Calculated properties

Calculations on orthorhombic potassium triniobate (KNb3O8) (Cmcm) with B3LYP (remark: without LO-TO splitting) yield a highest phonon wavenumber at q = 0 (without LO–TO splitting) of 1000 cm-1.
With vdW-DF-cx, we obtain for zinc-blende cadmium telluride (F-43m) (remark: without LO-TO splitting) a highest phonon wavenumber at q = 0 (without LO–TO splitting) of 140 cm-1. Experimentally, CdTe (F-43m) has a highest zone-centre phonon of 141 cm⁻¹ (Raman scattering).